Task: estimate the SCAN result for ClF6K (space group R-3m) (biaxially strained by +1.6% in the (11-20) plane) (remark: doubtful).
Answer: reciprocal of the direction-averaged inverse hole effective mass 4.802 m₀

Task: estimate the r2SCAN+rVV10 result for MnSiTe4Tl2 (space group I-42m).
Answer: reciprocal of the direction-averaged inverse hole effective mass 0.569 m₀ and largest on-site spin moment 4.483 μ_B

Task: estimate the PBEsol result for CaLaPTe (space group R3m).
Answer: reciprocal of the direction-averaged inverse hole effective mass 0.365 m₀, modulus of rigidity (Hill average) 32.66 GPa, E_VRH 81.73 GPa, elastic tensor component C11 99.27 GPa and elastic tensor component C12 30.47 GPa

Q: What does PBEsol give for NiWO4 (space group P2/c)?
A: The reciprocal of the direction-averaged inverse hole effective mass is 1.593 m₀ and the largest on-site spin moment is 1.506 μ_B.
Measurements on it find an ordered moment of 2.25 μB (single crystal, for Ni, single-crystal neutron diffraction).

Task: estimate the r²SCAN result for LaO8Ta2Y (space group I-4) (remark: doubtful).
Answer: reciprocal of the direction-averaged inverse hole effective mass 1.984 m₀

Q: What does r²SCAN give for trimagnesium dinitride (Mg3N2) (space group P-3m1) (biaxially strained by +3% in the (11-20) plane)?
A: The reciprocal of the direction-averaged inverse hole effective mass is 0.453 m₀, the energy relative to the unstrained structure is 13.11 meV atom⁻¹ and the mean biaxial stress (tension positive) is 5.922 GPa.

Task: estimate the PBEsol result for AlAu3O6 (space group P-1) (remark: doubtful: it relaxed to a cell whose proportions differ from the given one's by over 8%).
Answer: reciprocal of the direction-averaged inverse hole effective mass 2.321 m₀, modulus of rigidity (Hill average) 48.19 GPa, E_VRH 129.7 GPa, Voigt-Reuss-Hill Poisson ratio ν_VRH 0.346 and longitudinal wave velocity of the polycrystalline aggregate 4.575 km s⁻¹

Q: What does r2SCAN+D4 give for C5H12N2S (space group P21/c) (at 1 GPa)?
A: The reciprocal of the direction-averaged inverse hole effective mass is 3.114 m₀.